crystal & space group & system & method & result & expt. \\
\hline
MnGa4 & Im-3m & (110) surface & the study of adsorption in BEEF-vdW (on RPBE's structures) & spread of the adsorption energy of O over BEEF-vdW's ensemble 0.16 eV & - \\
OsPtTa6 & Pm-3 & - & r2SCAN & elongation of the equilibrium shape 1; flatness of the equilibrium shape 1; mean surface energy of the equilibrium shape 3.10 J/m²; formation energy of a 5 nm particle -0.038 eV per atom; sphericity of the equilibrium shape 0.98 & - \\
alpha-Zn2V2O7 & C2/c & neutral O vacancy, O-rich & r2SCAN & defect formation energy 4.1 eV & - \\
K2(SeH)Br & P21/m & - & G0W0 with spin-orbit coupling & theoretical band gap 5.6 eV & - \\
In2O7Si2 (1 1 0) & C2/m & - & r²SCAN+rVV10 & semilocal electron affinity 4.24 eV; semilocal ionisation energy 7.86 eV & - \\
Co4TiZr & F-43m & - & r2SCAN & bulk modulus 170 GPa & - \\
Cu4Ge2Zr3 (11-21) & P-62m & - & r2SCAN & adsorption energy of whole NH3 in r2SCAN -1.38 eV & - \\
BiLaO4 (2 2 -1) & C2/c & - & r2SCAN & surface energy 0.8 J/m² & - \\
As8CrIn7S32 & C2 & - & r²SCAN+rVV10 & density 3.43 g/cm³; energy above competing phases 109 meV/atom; cohesive energy 3.32 eV/atom & - \\
Ag3AsSe3 & R3c & - & HSE06 with spin-orbit coupling & excess of the least direct gap over the band gap by HSE06 with spin-orbit coupling 0.42 eV; narrowing of HSE06's band gap by spin-orbit coupling 0.00 eV & - \\
YCr(BO3)2 & R-3 & gap: HSE06, wavelength: 589, thickness: 500 & r²SCAN+U & theoretical Kane energy of the transition across the least direct gap 0.00 eV & - \\
mullite-type BiMn2O5 & - & - & r2SCAN & volume 12 Å³ per atom & volume = 11.59 Å³/atom (diffraction) \\